HSE run on orthorhombic Ni4CoRu2 (#44) finished: density of states N(E) averaged over approximately EF ± 0.2 eV = 0.430 states/eV per atom, spin polarisation in the vicinity of the Fermi level = -24.59 %, maximum atom-resolved spin moment = 2.109 Bohr magnetons
r²SCAN run on orthorhombic PdCo3 (#59) finished: density of states N(E) averaged over approximately EF ± 0.2 eV = 0.524 states/eV per atom, spin polarisation in the vicinity of the Fermi level = -60.16 %, maximum atom-resolved spin moment = 1.961 Bohr magnetons
SCAN+rVV10 run on CaLa2TiP4 (P2/m), on the lattice of CaY2TiP4 finished: density of states N(E) averaged over approximately EF ± 0.2 eV = 0.171 states/eV per atom
r²SCAN run on Ba2Zn2Sn (C2/c), on the lattice of Ba2Au2Sn finished: density of states N(E) averaged over approximately EF ± 0.2 eV = 0.654 states/eV per atom
GGA-PBEsol run on tetrataenite (NiFe), -1.2% uniaxial deformation along [001] finished: density of states N(E) averaged over approximately EF ± 0.2 eV = 0.633 states/eV per atom, average band velocity magnitude at EF = 4.457 10⁵ m/s, spin polarisation in the vicinity of the Fermi level = -37.32 %, maximum atom-resolved spin moment = 2.569 Bohr magnetons, E_strain = 0.816 meV atom⁻¹, uniaxial stress σ (positive in tension) = -2.448 GPa [expt.: unstrained NiFe (alloy, Fm-3m): ordered moment = 2.6 μB (for Fe, neutron diffuse scattering)]
GGA-PBEsol run on tetragonal Zn5IrZr (#123) finished: density of states N(E) averaged over approximately EF ± 0.2 eV = 0.381 states/eV per atom
SCAN+rVV10 run on B2 AlIr, (111) plane strained biaxially by +0.75% (remark: doubtful) finished: density of states N(E) averaged over approximately EF ± 0.2 eV = 0.246 states/eV per atom, average band velocity magnitude at EF = 4.311 10⁵ m/s
r²SCAN+rVV10 run on Ta2VWN4 (P3m1), -1.2% biaxial strain in the (0001) plane finished: density of states N(E) averaged over approximately EF ± 0.2 eV = 0.233 states/eV per atom
GGA-PBEsol run on rhombohedral Ag2CaLi2As2 (#166) finished: density of states N(E) averaged over approximately EF ± 0.2 eV = 0.132 states/eV per atom
r²SCAN+rVV10 run on tetragonal AuNaF4 (#123) finished: density of states N(E) averaged over approximately EF ± 0.2 eV = 0.157 states/eV per atom
r²SCAN+SOC run on ThCr2Si2-type Co2SmP2 finished: density of states N(E) averaged over approximately EF ± 0.2 eV = 1.079 states/eV per atom, maximum atom-resolved spin moment = 5.184 Bohr magnetons, largest absolute orbital contribution to an atom's magnetic moment = 0.526 Bohr magnetons
r²SCAN run on FeAlPb (I4mm) (remark: doubtful: two programs disagree under PBEsol) finished: density of states N(E) averaged over approximately EF ± 0.2 eV = 0.546 states/eV per atom, average band velocity magnitude at EF = 5.181 10⁵ m/s, spin polarisation in the vicinity of the Fermi level = -37.75 %, Hill-averaged shear modulus GH = 14.35 GPa, Hill Young's modulus EH = 39.71 GPa, elastic stiffness c11 = 89.80 GPa